Formula & Space group & System & Method & Remark & Cell volume per atom [Å³/atom] & experiment \\
\hline
HfV4C3 & P63/mmc & - & GFN1-xTB (tight binding) & doubtful: it relaxed to a cell whose proportions differ from the given one's by over 8% & 10.8 & - \\
Cd$_4$SSe$_2$Te & P3m1 & - & DFT-PBE & - & 30.1 & - \\
PbGe & F-43m & - & PET-OMAD-S (machine-learned potential) & - & 31.6 & - \\
Li2TaNbO6 & R-3 & - & PET-OMat-S (machine-learned potential) & - & 11.0 & - \\
R8 elemental silicon & R-3 & - & Stillinger-Weber (force field) & - & 18.0 & Si (Fd-3m): volume = 20.02 Å³/atom (298 K, diffraction) \\
InGa$_3$Al$_2$N$_6$ & P-4m2 & under biaxial strain of -1.5% in the (001) plane & MACE-MPA-0 (machine-learned potential) & - & 11.8 & - \\
ScVIr$_6$B & F-43m & - & MACE-MPA-0 (machine-learned potential) & - & 14.0 & - \\
Mn$_3$Pt & Pm-3m & - & DFT-PBEsol & not the ground state & 11.6 & - \\
NbV$_4$C$_3$ & P6$_3$/mmc & external pressure of 5 GPa & MACE-MPA-0 (machine-learned potential) & - & 10.8 & - \\
ordered Ta$_{0.2}$Nb$_{0.8}$N & Amm2 & under biaxial strain of +2.4% in the (010) plane & DFT-PBEsol & - & 11.0 & - \\
TaV$_6$N$_7$ & R-3 & - & MACE-MPA-0 (machine-learned potential) & - & 8.9 & - \\
Sr$_2$InTaO$_6$ & Fm-3m & - & SevenNet-0 (machine-learned potential) & - & 14.1 & volume = 13.84 Å³/atom (diffraction) \\
NbCo$_2$Ni & P4/mmm & - & DFT-PBEsol & - & 11.6 & - \\
FeCo$_3$ & Cmmm & under biaxial strain of -1.2% in the (001) plane & MACE-MPA-0 (machine-learned potential) & - & 11.1 & - \\
orthorhombic AuTe2I & Pmma, No. 51 & +1.5% uniaxial strain along [001] & PET-MAD-S 1.6 (machine-learned potential) & - & 32.0 & unstrained AuTe2I (Pmma): volume = 30.24 Å³/atom (diffraction) \\
Sc$_2$ZrAs$_2$S$_2$ & Pmmm & under biaxial strain of +1.5% in the (010) plane & DFT-PBEsol & - & 21.2 & - \\
Cu$_2$O (dicopper oxide) & Pn-3m & under biaxial strain of +1.2% in the (110) plane & DFT-PBEsol & - & 12.6 & unstrained Cu2O (Pn-3m): volume = 12.97 Å³/atom (diffraction) \\
CdZnSeTe & P3m1 & - & DFT-PBEsol & - & 28.1 & - \\
Sc$_2$AlN$_3$ & Immm & under biaxial strain of +3% in the (001) plane & DFT (LDA) & - & 10.6 & - \\
V12AlSn3 & Pmmm & +0.75% biaxial strain in the (100) plane & PET-OMat-S (machine-learned potential) & - & 15.0 & - \\
Ca$_2$H$_2$ClBr & P4mm & under biaxial strain of -2% in the (001) plane & PET-MAD-S 1.6+D3(BJ) (machine-learned potential) & - & 17.8 & - \\
ordered Ge$_{0.25}$Si$_{0.75}$ & P2/m & under biaxial strain of -2.4% in the (100) plane & DFT (LDA) & - & 19.7 & - \\
Cd3Sn2MgS6 & P4mm & - & rVV10 & - & 25.7 & - \\
C$_3$Si & R3m & - & SevenNet-l3i5 (machine-learned potential) & - & 8.0 & - \\
AlB3N4 & Pm & - & GFN1-xTB (tight binding) & - & 8.0 & - \\
ScLuO3 & P3m1 & +2.4% biaxial strain in the (0001) plane & DFT-PBEsol & - & 11.8 & - \\
half-Heusler TbNiSb & F-43m & - & MACE-MPA-0 (machine-learned potential) & - & 21.6 & volume = 21.11 Å³/atom (diffraction) \\
Ir$_2$Ni$_2$SiGe$_3$ & Pm & - & DFT-PBE & - & 14.6 & - \\
PdNiSi$_2$ & Pmn2$_1$ & - & SevenNet-l3i5 (machine-learned potential) & - & 13.7 & - \\
ordered Cd$_{0.5}$Zn$_{0.5}$Te & P-4m2 & under biaxial strain of -1% in the (001) plane & PW91 & - & 32.1 & - \\
In$_2$GaAlN$_4$ & Fmm2 & - & GFN1-xTB (tight binding) & - & 14.7 & - \\
ordered Sc$_{0.5}$In$_{0.5}$N & P4/mmm & [110] axis strained uniaxially by -1% & SevenNet-l3i5+D3(BJ) (machine-learned potential) & - & 11.9 & - \\